Calculated properties

| compound | symmetry | system | method | remark | volume [Å³ per atom] | expt. |
|---|---|---|---|---|---|---|
| FeCoGa2 | Pmc21 | - | DFT-PBE | - | 13.0 | - |
| Ir₁₁Ni | P6̄m2 | at 6 GPa | PET-OMAD-S (machine-learned potential) | - | 13.6 | - |
| tetragonal SrZrO3 | I4/mcm | -0.8% uniaxial strain along [001] | BLYP | - | 14.6 | unstrained SrZrO3 (Pnma): volume = 13.79 Å³/atom (diffraction) |
| cubic perovskite BaZrO₃ | - | +1.6% [111] uniaxial strain | rigid-ion Morse (force field) | - | 14.9 | unstrained BaZrO3 (Pm-3m): volume = 14.73 Å³/atom (diffraction) |
| orthorhombic YCrO₃ | - | ε_biax = +2% in the (100) plane | MACE-MPA-0+D3(BJ) (machine-learned potential) | not the ground state | 11.5 | - |
| Na₂ThF₆ | P6̄2m | - | DFT (LDA) | - | 12.2 | - |
| CoPtGeSi | P2₁ | - | PET-OMat-S (machine-learned potential) | - | 14.0 | - |
| PtIr3GeSi3 | Pm | +1.6% uniaxial strain along [010] | MACE-MPA-0 (machine-learned potential) | - | 15.1 | - |
| TaSi₅C₃Ge₃ | P3m1 | - | rev-vdW-DF2 | - | 15.0 | - |
| Y₃TiO₆ | P6̄2m | ε_biax = +2% in the (0001) plane | MACE-MPA-0 (machine-learned potential) | - | 18.0 | - |
| HfRuP | P-62m | -3% biaxial strain in the (11-20) plane | PET-MAD-S 1.6 (machine-learned potential) | - | 14.4 | - |
| SrMnSi₂ | I4/mmm | - | MACE-MPA-0 (machine-learned potential) | - | 20.8 | - |
| ordered Ba₀.₅Sr₀.₅TiO₃ | Cm | ε_biax = -2% in the (001) plane | MACE-MPA-0+D3(BJ) (machine-learned potential) | - | 12.4 | - |
| ordered GaSe₀.₅S₀.₅ | P3m1 | ε_biax = -1.5% in the (0001) plane | PBE+D3(BJ) | - | 22.7 | - |
| SnF₂ | Fm3̄m | - | SevenNet-l3i5 (machine-learned potential) | - | 17.1 | SnF2 (P212121): volume = 18.11 Å³/atom (diffraction) |
| Ag2Li4BiSb | P4/nmm | +0.5% uniaxial strain along [100] | DFT (LDA) | - | 16.9 | - |
| GeSnO₃ | I4/m | at 0.5 GPa | PET-MAD-S 1.6 (machine-learned potential) | - | 15.9 | - |
| ordered In₀.₇₅Ga₀.₂₅Se | I4̄2m | +1.5% [001] uniaxial strain | PW91 | - | 27.9 | - |
| Sn4Ge3Si3 | Imm2 | - | DFT-PBEsol | - | 26.9 | - |
| Rb₂MnHgF₆ | I4/mmm | - | PBE+U | - | 17.8 | - |
| Ge₅SnSiC₅ | Pm | -0.5% [010] uniaxial strain | DFT-PBEsol | - | 13.8 | - |
| ordered CdS₀.₆Se₀.₄ | R3m | ε_biax = -0.5% in the (112̄0) plane | DFT-PBEsol | - | 25.9 | - |
| KNO3 phase IV | Pnma | +2% biaxial strain in the (001) plane | DFT (LDA) | - | 14.1 | unstrained KNO3 (Pnma): volume = 15.96 Å³/atom (298 K, diffraction) |
| hexagonal Gd2O3 | P-3m1 | - | LDA+U | - | 13.6 | Gd2O3 (Ia-3): volume = 15.80 Å³/atom (293 K, diffraction) |
| AlGaO₃ | R3c | - | DFT-PBE | - | 9.4 | - |
| LaRu2Cd2B | P4/mmm | +3% biaxial strain in the (001) plane | DFT-PBEsol | - | 18.5 | - |
| SrHg2Si2 | I4/mmm | - | PET-OMat-S (machine-learned potential) | - | 23.6 | - |
| ordered Sn₀.₅Ge₀.₅ | Pmma | -0.8% [100] uniaxial strain | DFT-PBEsol | - | 28.5 | - |
| ordered Mg₀.₅Zn₀.₅Sc₂O₄ | F4̄3m | - | DFT-r2SCAN | - | 12.0 | - |
| TaWS₄ | P6̄m2 | ε_biax = +1% in the (0001) plane | PBE+D3(BJ) | - | 18.4 | - |
| Ni₂AgCuSn₄ | P2/m | - | DFT-r2SCAN | - | 18.8 | - |
| AlB2-type YB2 | P6/mmm | +1.6% biaxial strain in the (0001) plane | DFT-PBE | - | 12.4 | unstrained YB2 (P6/mmm): volume = 12.12 Å³/atom (diffraction) |